| Formula | Symmetry | Case | Functional | Remark | Result | experiment |
|---|---|---|---|---|---|---|
| LiSrBi | Pnma | (100) surface, 16.2 Å film | GGA-PBEsol | - | IP 3.5 eV | - |
| PtIn2 | Fm-3m | W substituting for In, 1 in 16 | MACE-MPA-0 (machine-learned potential) | - | ΔE_sub 2.4 eV | - |
| Heusler HfCu2Al | Fm-3m | Zn(Cu), 1-in-16 replacement | AM05 | - | near-Fermi-level density of states (DOS, window half-width ≈ 0.4 eV) 0.312 states/eV per atom | - |
| β-bismuth ferrite(001) | Pnma | t_film = 5.4 Å | HSE06 hybrid DFT | not the ground state; doubtful: it includes the strain energy of another functional's geometry | E_surf 0.2 J m-2 | - |
| intermetallic Mn2Fe3Ga3 | Pmmm | neutral Va(Fe) (site 1 of 3), 32-atom simulation cell | r2SCAN+rVV10 | - | near-Fermi-level density of states (DOS, window half-width ≈ 0.4 eV) 0.545 states/eV per atom; spin polarisation of the electronic states near the Fermi level -30.74 %; total magnetization of the cell 51 Bohr magnetons; highest spin magnetic moment among all atomic sites 3.216 Bohr magnetons | - |
| lithium uranium oxide Li4UO5 | I4/m | (110)-oriented surface, t_film = 14.2 Å | PBEsol+SOC | - | E_surf 0.5 J m-2 | - |
| intermetallic Mg2AgGa8 | P4/mmm | neutral Va(Ga) (site 2 of 3), 33-atom simulation cell | r2SCAN meta-GGA | - | near-Fermi-level density of states (DOS, window half-width ≈ 0.4 eV) 0.345 states/eV per atom | - |
| Y3In3SeS5 | Cm | - | r2SCAN meta-GGA | doubtful: this method may have relaxed the cell to another structure than the given one | direction-averaged optical dielectric constant 7.169 | - |
| intermetallic TaRu5(10-10) | P-62m | t_film = 4.1 Å | r2SCAN meta-GGA | - | work function Φ 4.4 eV | - |
| Fe5B2Si | I4/mcm | C(B), 1-in-8 replacement | r2SCAN meta-GGA | - | near-Fermi-level density of states (DOS, window half-width ≈ 0.4 eV) 0.531 states/eV per atom; spin polarisation of the electronic states near the Fermi level -42.44 %; total magnetization of the cell 45.2 Bohr magnetons; highest spin magnetic moment among all atomic sites 2.635 Bohr magnetons | - |
| barium tin telluride Ba2SnTe3 | P-3m1 | - | N12-SX | - | theoretical width of the largest electronic gap close to EF 1.978 eV; theoretical energy separation between the highest filled and lowest empty states 1.978 eV | - |
| intermetallic Sc4Au3In | R-3m | neutral Va(Au) (14-fold site), 32-atom simulation cell | HSE06 hybrid DFT | - | near-Fermi-level density of states (DOS, window half-width ≈ 0.4 eV) 0.528 states/eV per atom | - |
| fergusonite yttrium niobate | C2/c | Br(O) (4-fold site), 1-in-16 replacement | DD-RSH-CAM | - | theoretical width of the largest electronic gap close to EF 3.193 eV; theoretical energy separation between the highest filled and lowest empty states 2.444 eV; total magnetization of the cell 1 Bohr magnetons; highest spin magnetic moment among all atomic sites 0.766 Bohr magnetons | undoped YNbO4 (monoclinic fergusonite, C2/c): band gap 4.56 eV (powder, 300 K, diffuse reflectance) |
| strontium pyrovanadate (Sr2V2O7) | C2/m | (110)-oriented surface, t_film = 17.6 Å | HSE06 hybrid DFT | - | mean distance to the closest neighbouring atom 1.825 Å; slab thickness between the outermost nuclei 16.36 Å; separation of the closest pair of atoms 1.660 Å | - |
| AlB2-type VB2 | P6/mmm | Te substituting for B, 2.08% Te | GGA-PBEsol | - | near-Fermi-level density of states (DOS, window half-width ≈ 0.4 eV) 0.447 states/eV per atom | - |
| LuScS2Br2 | - | I substituting for Br (next to 2 Lu) in a sheet, 1 in 12 | GGA-PBEsol | doubtful | CBM depth below vacuum 4.5 eV | - |
| PdSiS3 | C2/m | Fe(Pd), 1-in-6 replacement | HSE12s | - | theoretical width of the largest electronic gap close to EF 2.196 eV; theoretical energy separation between the highest filled and lowest empty states 2.196 eV; total magnetization of the cell 4 Bohr magnetons; highest spin magnetic moment among all atomic sites 3.634 Bohr magnetons | - |
| beta-Mn-type Pd3Ag2S | - | neutral Ag(Pd), 24-atom host supercell, chemical potentials taken from the elemental phases | SCAN | doubtful: it includes the strain energy of another functional's geometry | ΔEf 0.8 eV | - |
| barium copper phosphide Ba2Cu6P3 | P-62m | - | GGA-PBEsol | - | V/N 19 Å³/atom | - |
| plutonium osmium boride PuOsB4 | Cmmm | (010)-oriented surface, t_film = 9.4 Å | PBEsol+SOC | not the ground state | work function Φ 3.2 eV | - |
| hafnium gallium arsenide Hf2GaAs3 | P-4m2 | - | GGA-PBEsol | - | near-Fermi-level density of states (DOS, window half-width ≈ 0.4 eV) 0.340 states/eV per atom | - |
| intermetallic BaSrIn(110) | F-43m | t_film = 14.4 Å | r2SCAN meta-GGA | - | E_surf 0.5 J m-2 | - |
| ordered Mg0.375Cd0.375Zn0.25O | Amm2 | neutral Va(Mg) (site 2 of 3), 32-atom simulation cell | HSE06 hybrid DFT | doubtful: the run may have ended in a false, metastable or unconverged electronic or spin state | theoretical width of the largest electronic gap close to EF 1.537 eV; theoretical energy separation between the highest filled and lowest empty states 0.000 eV; highest spin magnetic moment among all atomic sites 0.392 Bohr magnetons | - |
| Ag2B2S3Se | C2 | As substituting for S (site 2 of 2), 1 in 12 | mBEEF | - | total magnetization of the cell 1 Bohr magnetons; highest spin magnetic moment among all atomic sites 0.278 Bohr magnetons | - |
| ordered Hg0.75Zn0.25Se | I-42m | neutral Va(Hg) (site 2 of 2), 32-atom host supercell, chemical potentials taken from the elemental phases | r2SCAN+SOC | doubtful: it includes the strain energy of another functional's geometry | ΔEf 2.2 eV | - |
| ordered GaP0.125As0.5Sb0.375 | R3m | neutral Va(Ga) (site 7 of 8), 48-atom simulation cell | r2SCAN meta-GGA | doubtful | total magnetization of the cell 1 Bohr magnetons | - |
| indium chromium gallium fluoride InCrGaF6 | C2 | neutral Va(F) (site 3 of 3), 27-atom simulation cell | DD-r2SCANH | - | theoretical width of the largest electronic gap close to EF 4.540 eV; theoretical energy separation between the highest filled and lowest empty states 4.540 eV; total magnetization of the cell 11 Bohr magnetons; highest spin magnetic moment among all atomic sites 3.391 Bohr magnetons | - |
| intermetallic Y2ScGa9 | P4/mmm | neutral Va(Y), 48-atom host supercell, chemical potentials taken from the elemental phases | rev-vdW-DF2 | doubtful: it includes the strain energy of another functional's geometry | ΔEf 2.8 eV | - |
| magnesium nickel boride Mg2Ni3B | R-3m | neutral B(i), 24-atom host supercell, chemical potentials taken from the elemental phases | DFT-LDA | doubtful: it includes the strain energy of another functional's geometry | ΔEf 0.3 eV | - |
| YAlN2 | Pna21 | (010) surface, 14.0 Å film | GGA-PBEsol | - | E_surf 1.5 J m-2 | - |
| Hg2MgBe2Se3Te2 | Cm | - | rSCAN | - | hole effective mass (harmonic mean over directions) 0.462 m_e; median energy of optical transitions 4.794 eV | - |
| manganese cadmium arsenide MnCd15As32 | I222 | - | r2SCAN+rVV10 | - | highest spin magnetic moment among all atomic sites 4.509 Bohr magnetons | - |